First-principles data

We ran HISS on a (101)-oriented surface of Ag<sub>2</sub>HgBr<sub>4</sub> (I-42m, #121) (5.4 Å thin film) and found that its calculated min. direct gap is 3.859 eV.
Experimentally, KTaO3 (Pm-3m) has a smallest direct gap of 4.35 eV (single crystal, spectroscopic ellipsometry). We ran HSE on KTaO<sub>3</sub> (R-3, #148) and found that its calculated min. direct gap is 6.339 eV.
When the (0001) surface of Pd2TeSe6 (P-31m) (4.8 Å film) is calculated with HSE, the calculated min. direct gap is 0.935 eV.
We ran r²SCAN on a (100)-oriented surface of Lu<sub>4</sub>Hf<sub>3</sub>O<sub>12</sub> (P-1, #2) (12.0 Å thin film) and found that its calculated min. direct gap is 4.175 eV.